DFT results

rhombohedral CoNiSi2As2 (11-20) surface in R3m, rhombohedral, thickness t = 4.1 Å by DFT (LDA) -> work function φ 4.88 eV
PbSiC2 in R3m, (11-20) surface, 8.5 Å film by r2SCAN+D3(BJ) -> work function φ 4.57 eV
Ti in Fm-3m, (001) surface, 8.1 Å film by DFT (r2SCAN) -> work function φ 4.12 eV; vs experiment: Ti (P63/mmc): work function = 4.33 eV
NaBi in P4/mmm, (101) surface, 11.3 Å film by DFT-PBE -> work function φ 3.48 eV
rhombohedral FePt (iron platinum) in R-3m, rhombohedral, (11-20) face, thickness t = 8.1 Å by DFT-PBEsol -> work function φ 4.85 eV
TaNiAl2 in I-4m2, (100) surface, 5.7 Å film by DFT (LDA) -> work function φ 4.22 eV
HfTaNbC3 in Imm2, (010) surface, 6.7 Å film by DFT-PBEsol -> work function φ 3.38 eV
Sr2MnO4, (001) film, about 12 Å thick, with Ba for the outermost Sr by DFT-PBE -> work function φ 2.36 eV
orthorhombic TaWS4 in Pmma, orthorhombic, ultrathin sheet, 1 monolayer by optB88-vdW -> work function φ 6.06 eV
NiCu, (11-20) film, about 7 Å thick ({110} on the underlying cubic axes) by DFT (r2SCAN) -> work function φ 4.33 eV
orthorhombic CaAg (100) surface in Cmcm, orthorhombic, thickness t = 6.2 Å by PBE+D3(BJ) -> work function φ 3.22 eV
rock-salt nickel oxide (001) surface, thickness t = 12.3 Å by DFT-PBE (remark: doubtful) -> work function φ 4.42 eV; vs experiment: NiO (Fm-3m): work function = 6.3 eV (photoemission spectroscopy)